DFT results

* GdH3 (P63/mmc), +1% biaxial strain in the (0001) plane: PET-OMat-S (machine-learned potential) atomic volume 10.3 Å³/atom [lab value: unstrained GdH3 (P-3c1): volume = 10.13 Å³/atom (diffraction)]
* NbZn2Co (P4/mmm, tetragonal): DFT-HSE06 atomic volume 13.9 Å³/atom
* ordered SrAgP0.5Sb0.5 (P-6m2, hexagonal), at 2 GPa: DFT-PBEsol atomic volume 24.2 Å³/atom
* Mn6Cu2In (Immm): DFT-r2SCAN (remark: not the ground state; doubtful) atomic volume 11.8 Å³/atom
* L12 TiPd3, -3% biaxial strain in the (111) plane: DFT-PBEsol atomic volume 13.9 Å³/atom [lab value: unstrained TiPd3 (Pm-3m): volume = 13.94 Å³/atom (diffraction)]
* CoAgInBi (Pmn2_1, orthorhombic): PET-OMat-S (machine-learned potential) atomic volume 21.1 Å³/atom
* Ca2LaSbO6 (P2_1/c, monoclinic): DFT-PBEsol atomic volume 13.9 Å³/atom
* ZrPtNi3Pd (Cm, monoclinic), Cm order with 33% unlike pairs: DFT-r2SCAN atomic volume 13.6 Å³/atom
* SrCdF4 (Cmcm, orthorhombic): DFT-PBEsol atomic volume 17.3 Å³/atom
* Ni3Ir4 (I4/mmm, tetragonal): DFT-PBEsol atomic volume 12.6 Å³/atom
* BaHTeI (P6_3mc, hexagonal): DFT-PBEsol atomic volume 35.6 Å³/atom
* CrPd3 (I4/mmm), at 7.5 GPa: PET-OMat-S (machine-learned potential) atomic volume 14.1 Å³/atom